Simulation summary

Calculations on ordered CdGe0.5Si0.5O3 in R3, no. 146 with PBEsol yield a cell volume per atom of 11 Å^3/atom.

Calculations on a neutral vacant chromium site (Va(Cr)) in CrPS4 in C2/m, no. 12 (vs. pure elements, 36 atoms/cell) with r²SCAN+rVV10 yield an E_form of 5.1 eV.

With PBEsol, we obtain for a neutral vacant arsenic site (Va(As)) in AsGa in Cmc21, no. 36 (+1% biaxial strain in the (10-10) plane, 32-atom supercell) (remark: doubtful) a net spin magnetisation per cell of 0.133 Bohr magnetons and a largest atomic spin magnetic moment of 0.010 Bohr magnetons.

With LDA, we obtain for an atomically thin sheet of ordered Sn0.5Si0.25Ge0.25Se1.5S0.5 an E_vac − E_VBM of 6.2 eV.

With LDA, we obtain for silicon substituting for arsenic (Si(As)) in Ag4AsSbSr in R3m, no. 160 (site fraction 1/4) (remark: doubtful: it includes the strain energy of another functional's geometry) a substitution energy E_sub of 0.7 eV.

Calculations on a (010)-oriented surface of ordered PtGe0.5Si0.5 in Pmc21, no. 26 (18.3 Å slab) with PBE yield an average nearest-neighbour interatomic distance of 2.430 Å, a film thickness t from the outermost nuclear positions of 16.82 Å and a min. internuclear distance of 2.342 Å.

Calculations on dhcp Cu with rSCAN yield an electronic density of states near the Fermi level (within about 0.2 eV) of 0.297 states/eV per atom and a Fermi-surface average of v_F of 10.30 10⁵ m/s.

Calculations on HfSiO4 in I-4m2 (under +1% of biaxial strain in the (001) plane (on the ordered crystal's own axes)) with PBE yield a lattice constant a of 5.888 Å and a lattice constant c of 8.117 Å.

Calculations on a (110)-oriented surface of rock-salt MgS (5.5 Å slab) with r²SCAN+D3(BJ) yield an electron affinity (EA) of 3.6 eV.

Calculations on a (010)-oriented surface of ordered Hf0.5Zr0.5O2 in P21/m, no. 11 (5.4 Å slab) with PBEsol (remark: doubtful: it includes the strain energy of another functional's geometry) yield a surface energy σ of 1.8 J/m2.

Calculations on a substitutional iodine impurity (I(Te)) in Te in P3121, no. 152 (site fraction 1/27) with PBE yield a lattice constant a of 4.620 Å, a lattice constant c of 5.834 Å, a doped-site bond distance d_avg, averaged over the 2 nearest neighbours of 3.210 Å and a change in cell volume per atom of 0.855 %.

Calculations on neutral strontium on the barium site (Sr(Ba)) (next to 8 Ba) in ordered Ba0.75Sr0.25 in Fm-3m, no. 225 (32 atoms/cell) with SCAN yield an electronic density of states near the Fermi level (within about 0.4 eV) of 1.357 states/eV per atom.

Calculations on a (11-20)-oriented surface of PbSe2Ta in P-6m2, no. 187 (6.8 Å slab) with AM05 (remark: doubtful: it includes the strain energy of another functional's geometry) yield a surface energy σ of 0.9 J/m2.

Calculations on Al2PAs in R3m with r2SCAN yield an average electron effective mass of 0.32 mₑ.

Calculations on a (0001)-oriented film of MgO3Ti (thickness ≈ 9 Å, Si substituted for the outermost Ti) with rev-vdW-DF2 yield an E_vac − E_VBM of 7.5 eV.

With PBEsol, we obtain for a (110)-oriented surface of CoFe in Pm-3m, no. 221 (9.9 Å slab) a net spin moment of 2.2 μ_B/atom.

Calculations on MoSeTe in P63mc, no. 186 with rev-vdW-DF2 yield an average electron effective mass of 0.53 mₑ.

With WC, we obtain for the (001) surface of MnS2 in Pa-3 (10.9 Å film) an E_vac − E_F of 4.8 eV.

Calculations on A7 P in R-3m with LDA (VWN) yield an electronic density of states near the Fermi level (within about 0.4 eV) of 0.186 states/eV per atom.

With r²SCAN+D3(BJ), we obtain for a (100)-oriented surface of Al2As3Ga in I-4m2, no. 119 (4.0 Å slab) (remark: doubtful: it includes the strain energy of another functional's geometry) a surface energy σ of 0.8 J/m2.

Calculations on ordered Rb0.5K0.5ZnF3 in Fm-3m, no. 225 with PET-MAD-S 1.6 (machine-learned potential) yield an arithmetic mean of the Voigt and Reuss shear moduli of 39.65 GPa, a Young's modulus E in the Hill approximation of 102.6 GPa, a max. Γ phonon freq. (computed cell) of 524.7 cm^-1, a formation energy referenced to the Pm-3m phases of KZnF3 and RbZnF3 of 1.964 meV atom⁻¹, a Poisson's ratio (Voigt–Reuss–Hill average) of 0.293 and a longitudinal acoustic velocity (polycrystalline average) of 5.469 km s⁻¹.

With r2SCAN, we obtain for ordered Ge0.5Sn0.25Si0.25O2 in P1, no. 1 a heat of formation of -2.0 eV atom⁻¹.

With PBE+D3(BJ), we obtain for INdO in P4/nmm, no. 129 a lattice constant a of 4.044 Å, a lattice constant c of 8.913 Å, a mass density of 6.544 g/cm^3, an average nearest-neighbour interatomic distance of 2.682 Å and an average layer-to-layer distance of 8.913 Å. In experiments on it, a = 4.051, c = 9.172 Å.

Calculations on a neutral phosphorus interstitial (P(i)) in Al2As2GaP in Pm, no. 6 (vs. pure elements, 24 atoms/cell) with vdW-DF (remark: doubtful: it includes the strain energy of another functional's geometry) yield an E_form of 3.9 eV.

Calculations on ordered In0.5Ga0.5S0.75Te0.25 in Cm, no. 8 with PET-OMAD-S+D3(BJ) (machine-learned potential) yield a lowest zone-center optical phonon frequency (negative if imaginary) of 35.12 cm^-1.

Calculations on the (001) surface of PtSnS in P213 (12.2 Å film) with PBE yield an electron affinity (EA) of 4.5 eV.

With PW91, we obtain for bismuth substituting for germanium (Bi(Ge)) (site 1 of 2) in GeN4SiSn in Pm, no. 6 (site fraction 1/4) (remark: doubtful) a net spin magnetisation per cell of 0.332 Bohr magnetons and a largest atomic spin magnetic moment of 0.041 Bohr magnetons.

Calculations on a (101)-oriented surface of ThCr2Si2-type As2BaRu2 (3.9 Å slab) with PBEsol yield an E_vac − E_VBM of 4.3 eV.

With r2SCAN, we obtain for an atomically thin sheet of BiS3Sb3Te3 in Cm, no. 8 (N = 2 layers) (remark: doubtful) an electron affinity (EA) of 4.8 eV.

With LDA, we obtain for a (11-20)-oriented surface of AlAs3Ga2 in P3m1, no. 156 (6.1 Å slab) an electron affinity (EA) of 4.9 eV.

Calculations on a (10-10)-oriented surface of ε-NTa in P-62m, no. 189 (15.1 Å slab) with LDA (remark: doubtful: it includes the strain energy of another functional's geometry) yield a surface energy σ of 3.9 J/m2.

With MACE-MPA-0 (machine-learned potential), we obtain for a (0001)-oriented surface of α-O3Ti2 (4.6 Å slab) a surface energy σ of 1.2 J/m2.